Calculated properties

Formula & Symmetry & observed & Theory & Result \\
\hline
MnNi$_2$O$_6$Sn & R3, rhombohedral & - & r²SCAN+U and HSE06 & maximum TSM electromechanical coupling k² 1.4 %; maximum clamped-film piezoelectric constant e$_{31}$,f 0.56 C/m²; energy harvesting figure of merit in the optimum orientation 2.9 GPa \\
BeTe$_2$Zn & Pmc2$_1$, orthorhombic & - & r²SCAN+rVV10 & rms displacement u$_{rms}$ of Zn along [100] at T = 298 K 0.114 angstrom; b-axis RMS displacement of Zn at 298 K 0.112 angstrom; root-mean-square displacement of zinc along the c axis at 298 K 0.109 angstrom; rms displacement u$_{rms}$ of Be along [100] at T = 298 K 0.112 angstrom; b-axis RMS displacement of Be at 298 K 0.111 angstrom; root-mean-square displacement of beryllium along the c axis at 298 K 0.107 angstrom \\
ClHSc & R$\bar{3}$m, rhombohedral & - & HSE06 + SOC & intrinsic charge-carrier density (n$_i$, 300 K) 4.6e+20 cm⁻³; intrinsic charge-carrier density (n$_i$, 600 K) 5e+20 cm⁻³; intrinsic charge-carrier density (n$_i$, 900 K) 5.7e+20 cm⁻³ \\
1T-CoTe$_2$ & - & - & PBEsol + SOC & dimensionless electron–phonon coupling (EPC) strength λ 0.47; Σλ_ν/λ for the three lowest phonon branches (ν = 1–3) 57 %; superconducting T$_c$ 0.60 K; superconducting Tc from anisotropic theory 0.71 K; McMillan T$_c$ 0.72 K; superconducting transition temperature from the Allen–Dynes formula 0.74 K \\
AsF$_5$Sr & Pbcm, orthorhombic & - & r2SCAN meta-GGA & frequency of the strongest IR mode 295 1/cm; intensity of the strongest IR band 481 km/mol; ΣI_IR 2200 km/mol; highest polar longitudinal optical phonon frequency 614 1/cm \\
InMoO$_6$Sn & P4$_2$nm, tetragonal & - & r²SCAN+U & largest phonon frequency in the Brillouin zone 791 1/cm; mean phonon frequency 372 1/cm; Debye characteristic temperature from the first moment of the phonon spectrum 713 K; largest phonon band gap 18 1/cm; zero-point energy (ZPE) 69.1 meV atom⁻¹; specific heat capacity at constant volume c$_V$ (T = 298 K) 0.397 kJ/(kg K) \\
clinopyroxene GeMgO$_3$ & C2/c, monoclinic & GeMgO3 (Pbca): static permittivity 6.8 (polycrystal, microwave dielectric measurement) & r2SCAN meta-GGA & ε(0) 8.1 \\
CoInTeO6 & P312 & - & r²SCAN+U & root-mean-square displacement of oxygen along the c axis at 298 K 0.074 angstrom; u$_{rms}$,⊥c(O, 298 K) 0.068 angstrom \\